Task: estimate the WC result for NaSbS$_{2}$ (sodium antimony disulfide) (space group P4/mmm).
Answer: volume 21.1 Å³ per atom
Experimentally, NaSbS2 (P-1) has a volume of 23.95 Å³/atom (diffraction).

Task: estimate the HSE06 hybrid DFT result for Sr2GeO2Te2 (space group C2/m) (at 1.5 GPa).
Answer: calculated band gap 1.36 eV